Calculated properties

Q: What does r2SCAN meta-GGA give for Cl1 O2 Pb1 Pr1 (No. 11)?
A: The E(VB) − E(VB−1) is 0.71 eV.

Q: What does r2SCAN meta-GGA give for Al1 La1 Ru1 (No. 62)?
A: The distance between the nearest ruthenium and aluminum atoms is 2.63 angstrom and the distance between the nearest lanthanum and ruthenium atoms is 2.85 angstrom.

Q: What does r2SCAN meta-GGA give for Mg1 Rh2 (No. 194)?
A: The Rh-4d N(E_F) per eV per Rh atom is 0.82.

Q: What does r2SCAN meta-GGA give for Na3CeRh2Se6 (C2/m)?
A: The on-site magnetic moment m_Ce is 0.91 μB and the on-site magnetic moment m_Rh is 0.04 μB.

Q: What does r2SCAN meta-GGA give for Ac1 O6 Tl1 U1 (No. 163)?
A: The average volume per atom is 17 Å³/atom.

Q: What does r2SCAN meta-GGA give for δ-zinc dicyanoaurate (No. 15)?
A: The bulk modulus B_0 is 21 GPa.
Experiment gives ZnAu2(CN)4 (P6422) a bulk modulus of 16.7 GPa (give or take 1.6, at 298 K).

Q: What does r2SCAN meta-GGA give for H3 O9 P3 Sc2 (No. 176)?
A: The E(VB) − E(VB−1) is 0.00 eV.

Q: What does r2SCAN meta-GGA give for Ge4 Li4 Sm3 (No. 71)?
A: The reflectance at a wavelength of 450 nm is 44 %, the reflectance at a wavelength of 550 nm is 44 %, the reflectance at a wavelength of 633 nm is 47 % and the reflectance at a wavelength of 650 nm is 46 %.